Task: estimate the r²SCAN result for C6NbTa2W3 (No. 8).
Answer: N(E) within ~0.4 eV of E_F 0.454 states/eV per atom

Q: What does PBE give for a nanosheet of NbS4Ti (cell parameters taken from CoNbS4)?
A: The work function Φ is 5.93 eV.

Task: estimate the LDA result for C5GeSi4 (No. 156).
Answer: m_e* 0.38 mₑ

Task: estimate the PET-MAD-S 1.6 (machine-learned potential) result for As2CdK4 (No. 166).
Answer: average volume per atom 38.4 Å³/atom
As measured, it has a volume of 38.42 Å³/atom (diffraction).

Task: estimate the rev-vdW-DF2 result for Ta2VW3 (No. 65).
Answer: N(E) within ~0.2 eV of E_F 0.736 states/eV per atom

Q: What does HSE06 give for VPO5 (vanadyl phosphate) (No. 12) (strained +4.5% in shear between [010] and [100])?
A: The theoretical minimum vertical band gap is 3.571 eV.

Q: What does rSCAN give for SeSnTe (No. 156)?
A: The N(E) within ~0.2 eV of E_F is 0.454 states/eV per atom and the mean magnitude of the group velocity on the Fermi surface is 6.783 10⁵ m/s.

Q: What does PET-OMAD-S (machine-learned potential) give for C3HfTa2 (No. 11)?
A: The arithmetic mean of the Voigt and Reuss shear moduli is 167.2 GPa, the Young's modulus (Voigt–Reuss–Hill average) is 418.8 GPa, the highest Γ-point phonon frequency of the simulation cell is 667.3 1/cm, the energy relative to the P2/m ordering is -9.354 meV/atom, the Voigt-Reuss-Hill Poisson ratio ν_VRH is 0.252 and the longitudinal sound speed in the polycrystalline material is 5.979 km s⁻¹.

Task: estimate the PBEsol result for a sheet of ZrAsBr (+4% biaxial strain in its plane) (remark: without LO-TO splitting).
Answer: highest phonon wavenumber at q = 0 (without LO–TO splitting) 245 1/cm

Task: estimate the r2SCAN+rVV10 result for TaVMo2O11 (R3m).
Answer: m_e* 0.87 mₑ

Q: What does SevenNet-0 (machine-learned potential) give for Br6CsGe2Rb (No. 123) (remark: without LO-TO splitting)?
A: The highest phonon wavenumber at q = 0 (without LO–TO splitting) is 140 1/cm.

Q: What does vdW-DF give for Ruddlesden-Popper Ba2PbO4 (I4/mmm)?
A: The average volume per atom is 19.4 Å³/atom.
As measured, Ba2PbO4 (I4/mmm) has a volume of 17.53 Å³/atom (diffraction).

Q: What does PBEsol give for InLa2Ni2 (No. 127)?
A: The N(E) within ~0.2 eV of E_F is 0.659 states/eV per atom.

Task: estimate the PBE result for CdZn3S2Se2 (P3m1).
Answer: m_e* 0.11 mₑ

Task: estimate the PET-OMat-S (machine-learned potential) result for In4Al3P3As4 (R3m).
Answer: average volume per atom 25.6 Å³/atom

Q: What does SCAN give for GaInPAs (R3m) (remark: doubtful: it includes the strain energy of another functional's geometry)?
A: The E_f is -0.30 eV atom⁻¹.

Task: estimate the SevenNet-l3i5 (machine-learned potential) result for bcc copper (at a pressure of 9 GPa).
Answer: enthalpy relative to hcp 29.72 meV/atom

Task: estimate the PBEsol result for cubic GaMo4Se8.
Answer: average volume per atom 20.2 Å³/atom
In experiments on it, the volume is 20.20 Å³/atom (100 K, diffraction).

Q: What does PBEsol give for Si3Sn (No. 115) (remark: without LO-TO splitting)?
A: The highest phonon wavenumber at q = 0 (without LO–TO splitting) is 454 1/cm.

Q: What does PBE give for SSeZr (No. 74)?
A: The average volume per atom is 25.3 Å³/atom.

Q: What does PBE give for Co8Nb3Ta (No. 160) ((0001) biaxial strain, ε = -2%)?
A: The lattice parameter a is 4.657 Å, the c lattice constant is 23.61 Å, the density is 10.46 g cm⁻³, the avg. NN distance r_NN is 2.469 Å, the shortest Ta–neighbor distance in the first coordination shell is 2.735 Å and the distance from Ta to its farthest first-shell neighbor is 2.922 Å.

Q: What does r2SCAN+D3(BJ) give for Mo3ReS8 (No. 44)?
A: The N(E) within ~0.4 eV of E_F is 0.258 states/eV per atom.

Q: What does WC give for FePtCdPb (P4mm)?
A: The net magnetic moment μ is 0.67 μB per atom.

Task: estimate the LDA result for HfTiOs2As2 (Amm2).
Answer: lattice parameter a 7.660 Å, unit-cell edge length b 11.16 Å, c lattice constant 6.430 Å, density 13.71 g cm⁻³, avg. NN distance r_NN 2.534 Å and shortest As–neighbor distance in the first coordination shell 2.461 Å

Q: What does rev-vdW-DF2 give for CuO2Sn (No. 99) (remark: doubtful)?
A: The N(E) within ~0.2 eV of E_F is 0.361 states/eV per atom.

Q: What does HSE06@PBE give for Ba2LaNbS6 (No. 12)?
A: The theoretical minimum vertical band gap is 1.861 eV.

Q: What does MACE-MPA-0 (machine-learned potential) give for Se (selenium) (No. 221) ((001) biaxial strain, ε = +2.4%)?
A: The average volume per atom is 24.0 Å³/atom.
When unstrained Se (P21/c) is measured, the volume is 28.47 Å³/atom (173 K, diffraction).

Task: estimate the PBE+U result for Ca2Co2O6Sr (No. 139).
Answer: lattice parameter a 3.882 Å and c lattice constant 19.19 Å

Task: estimate the PBE result for Ge2TaZr (No. 25) (uniaxial strain ε = -1.6% along [010]).
Answer: N(E) within ~0.2 eV of E_F 0.522 states/eV per atom, ΔE vs. the undeformed cell 2.597 meV/atom and uniaxial tensile stress (negative in compression) -2.895 GPa

Q: What does MACE-MPA-0 (machine-learned potential) give for B1 barium telluride (uniaxial strain ε = +3.6% along [001])?
A: The average volume per atom is 45.6 Å³/atom.
As measured, unstrained BaTe (Fm-3m) has a volume of 42.62 Å³/atom (diffraction).

Task: estimate the PBEsol result for CMo2Nb2O3 (No. 156).
Answer: E_f -1.06 eV atom⁻¹

Q: What does PBE0 give for Al2NP (No. 156) (at a pressure of 15 GPa)?
A: The theoretical band-gap energy is 1.11 eV.